Calculated properties

cubic Ga$_{4}$Fe$_{4}$Y$_{3}$(001) surface (space group I$\bar{4}$3m, #217), 10.9 Å thick | PBEsol (remark: doubtful) | calculated band-gap energy 0.00 eV
hexagonal SnGe (space group P6$_{3}$/mmc, #194) | optB88-vdW | calculated band-gap energy 0.00 eV
CaMgSi2P4 (space group I-4), (100) surface, 12.6 Å film | optB88-vdW | calculated band-gap energy 0.94 eV
orthorhombic Mo$_{2}$WSi$_{6}$(001) surface (space group Fmmm, #69), 20.3 Å thick | r²SCAN | calculated band-gap energy 0.00 eV
trigonal Cd$_{6}$Se$_{5}$Te(10$\bar{1}$0) surface (space group P31m, #157), 6.5 Å thick | HSE06 | calculated band-gap energy 2.59 eV
tetragonal ZnLi$_{2}$SiS$_{4}$(100) surface (space group I$\bar{4}$, #82), 11.1 Å thick | HISS | calculated band-gap energy 4.43 eV; vs experiment: bulk ZnLi2SiS4 (orthorhombic): band gap = 3.9 eV
monoclinic Ge$_{2}$Si$_{7}$C$_{3}$ (space group Cm, #8) | vdW-DF2 | calculated band-gap energy 0.00 eV
tetragonal Zn$_{3}$MgO$_{4}$(100) surface (space group I4/mmm, #139), 6.4 Å thick | r²SCAN | calculated band-gap energy 1.61 eV; vs experiment: Mg0.25Zn0.75O (alloy, wurtzite, P63mc): band gap = 3.8 eV (film, 300 K, optical absorption)
monoclinic InZnMg$_{3}$ (space group C2/m, #12) | HSE06 | calculated band-gap energy 0.00 eV
monoclinic SnInAu (space group C2/m, #12) | HSEsol | calculated band-gap energy 0.00 eV
monoclinic MoHfSb$_{4}$ (space group Cm, #8) | r²SCAN | calculated band-gap energy 0.00 eV
TiSn3S7Se (space group Pm) | rev-vdW-DF2 | calculated band-gap energy 0.00 eV
rhombohedral Bi$_{2}$CuCs$_{5}$(11$\bar{2}$0) surface (space group R$\bar{3}$m, #166), 6.4 Å thick | PBEsol | calculated band-gap energy 0.20 eV
tetragonal ZrHf$_{4}$C$_{5}$(110) surface (space group I4/m, #87), 15.5 Å thick | HSEsol | calculated band-gap energy 0.00 eV
Ag8Cu (space group P-1), (001) surface, 18.3 Å film | PBEsol | calculated band-gap energy 0.00 eV
orthorhombic HgIn$_{4}$Se$_{3}$(110) surface (space group Pmn2$_{1}$, #31), 12.0 Å thick | HISS | calculated band-gap energy 0.80 eV
HfZr2TiO8 (space group Imm2) | SOGGA | calculated band-gap energy 2.53 eV
triclinic PdSi$_{3}$P$_{2}$ (space group P1, #1) | r²SCAN (remark: doubtful: the gap is so narrow that the bands may be crossed or inverted) | calculated band-gap energy 0.10 eV
Po2Bi2S (space group R-3m) | HSEsol | calculated band-gap energy 0.17 eV
Ge3Si (space group I-42d) | LDA | calculated band-gap energy 0.46 eV
trigonal zinc indium selenide (ZnIn$_{2}$Se$_{4}$) (space group P3m1, #156) | r2SCAN+rVV10 | calculated band-gap energy 0.30 eV; vs experiment: ZnIn2Se4 (thiogallate, I-4): band gap = 1.74 eV (300 K, indirect, optical)
hexagonal Zr$_{4}$GeC$_{2}$S(11$\bar{2}$0) surface (space group P$\bar{6}$m2, #187), 8.4 Å thick | HSE06 | calculated band-gap energy 0.00 eV
orthorhombic HfBaSe$_{3}$(001) surface (space group Cmcm, #63), 13.0 Å thick | HISS | calculated band-gap energy 1.76 eV
hexagonal PtHf$_{6}$P$_{2}$(10$\bar{1}$0) surface (space group P$\bar{6}$2m, #189), 12.7 Å thick | WC | calculated band-gap energy 0.00 eV